crystal, space group, system, functional, remark, result
layered LiRhO2, R-3m, -, r2SCAN+rVV10, -, shear elastic modulus 61 GPa; elastic modulus (E) 159 GPa
TiZr7Fe8Ca12Si4O48, "P-1, No. 2", -, r2SCAN+U, -, mass density 4.15 g/cm3; formation energy with respect to competing phases 2 meV atom⁻¹
Sm3Cu3Sb4, I-43d, interstitial Zn, "the study of a defect (r2SCAN, against HSE06's band edges)", -, "formation energy of the defect with the Fermi level at mid-gap, under growth conditions that favour it 2.30 eV; formation energy of the interstitial with the Fermi level at midgap, referenced to the pure element 2.04 eV"
Y4PtO16P3, "P1, No. 1", -, DFT (r2SCAN), the magnetic order is undecided, net magnetization 0.04 μ_B/atom
BiSb24As7S48, "Cm, No. 8", -, DFT (r2SCAN), -, mass density 4.23 g/cm3; formation energy with respect to competing phases 17 meV atom⁻¹; atomization energy per atom 3.08 eV atom⁻¹
Ge6SiO8, "F-43m, No. 216", -, DFT (r2SCAN), -, bulk modulus K 44 GPa
Hf7Sn8NbF48, I4/mmm, -, r2SCAN0, -, calculated bandgap 3.92 eV
B2 HfCo, Pm-3m, -, DFT (r2SCAN), -, mass density 12.39 g/cm3; atomization energy per atom 5.96 eV atom⁻¹; DOS at the Fermi level 0.38 per eV per atom
wurtzite-derived Mg2SbN3, "Cmc21, No. 36", -, DFT (r2SCAN), -, net magnetization 0.00 μ_B/atom
V2Ba2O5 (101) surface, "P4/mmm, No. 123", -, DFT (r2SCAN), -, work function φ 1.68 eV
Ba6Bi3O2, I4/mmm, -, r2SCAN+rVV10, -, mass density 6.17 g/cm3; formation energy with respect to competing phases 64 meV atom⁻¹; atomization energy per atom 4.20 eV atom⁻¹; DOS at the Fermi level 0.54 per eV per atom
BaBr4, "P-1, No. 2", -, r2SCAN+rVV10, -, volume per atom 32.8 Å^3/atom
Ba2Si5N8, "Pmn21, No. 31", Cu interstitial, "r2SCAN, against HSE06's band edges", -, donor ionization energy ΔED from the conduction band edge 0.59 eV; energy separation between the deepest defect level and the nearest band edge 0.59 eV; acceptor energy level EA measured from the top of the valence band 3.72 eV
GaPdLu, "Pnma, No. 62", -, DFT (r2SCAN), -, bulk modulus K 112 GPa
Pt3NiO6, "Cmmm, No. 65", -, r2SCAN+U+rVV10, -, maximum local magnetic moment 1.73 Bohr magnetons; saturation magnetic polarisation Js 0.00 T; min(E_non-FM) − EFM -4 meV per magnetic atom
BaGeAs2O8 (201) surface, "C2/m, No. 12", -, DFT (r2SCAN), -, surface energy 0.71 J m-2
Sc4Co3Cu, P4/mmm, -, r2SCAN+rVV10, -, maximum local magnetic moment 1.24 Bohr magnetons; saturation magnetic polarisation Js 0.12 T; absolute spin polarisation at the Fermi level 17 %; min(E_non-FM) − EFM 6 meV per magnetic atom
Sn2Ca6NF, "Fm-3m, No. 225", -, DFT (r2SCAN), -, shear elastic modulus 43 GPa; elastic modulus (E) 100 GPa
SbSe2, "C2/m, No. 12", -, DD-RSH-CAM, -, calculated band gap energy Eg from DD-RSH-CAM 0.86 eV
TbAuGa2, Cmcm, pH: 7, "a Pourbaix diagram (r2SCAN, with tabulated energies of ions and oxides)", -, "Pourbaix decomposition energy at pH 7 and 0 V 1.51 eV atom⁻¹; dissolved plus gaseous atom fraction on an O- and H-free basis (pH = 7, E = 0 V) 25 %; Pilling–Bedworth ratio for the O-containing solids formed at pH 7 and 0 V 0.7"
FePdSb6, Pn-3, -, hybrid DFT (HSE06), -, calculated bandgap 0.00 eV
TaPb15Te24, "P1, No. 1", -, r2SCANh, -, calculated bandgap 0.90 eV
In2Ti5N3, R-3m, (01-12) surface, DFT (r2SCAN), -, work function φ 3.66 eV
Hf6CN5, "C2/m, No. 12", dilute Ba solute, DFT (r2SCAN), -, Hf-site substitutional solution enthalpy of Ba 3.66 eV; enthalpy of solution of Ba substituting for Hf at the solubility limit 4.37 eV; ΔV per Ba-for-Hf substitution 15.1 Å^3
AlCuTi, "Amm2, No. 38", -, DFT (r2SCAN), -, E_f -0.37 eV atom⁻¹
MoUC2, "Pnma, No. 62", -, DFT (PBEsol), -, mass density 12.20 g/cm3; formation energy with respect to competing phases -142 meV atom⁻¹; DOS at the Fermi level 0.58 per eV per atom
Al3Pd2La, "P6/mmm, No. 191", -, DFT (r2SCAN), -, shear elastic modulus 58 GPa; elastic modulus (E) 149 GPa
CuZnAuSnSe4, I-4, -, hybrid DFT (HSE06), -, calculated direct band gap 0.39 eV; calculated band gap with SOC 0.31 eV
Nb3TeI3Cl4, "P3m1, No. 156", -, rev-vdW-DF2, -, E_f -0.99 eV atom⁻¹
Ti2VC3, Immm, -, DFT (r2SCAN), -, E_f -0.83 eV atom⁻¹
In2Ag2SiS6, "Cc, No. 9", Be interstitial, the study of a defect in DD-RSH-CAM (with r2SCAN's lattice and size correction), -, "EC − ED (DD-RSH-CAM) 0.78 eV; distance of the deepest charge transition level from the closer band edge, calculated with DD-RSH-CAM 0.78 eV"
ZnLa2BaO5 (001) surface, "I4/mcm, No. 140", -, the study of adsorption in HSE06+D4 (starting from r2SCAN's structures), -, F adsorption energy (HSE06+D4) -0.378 eV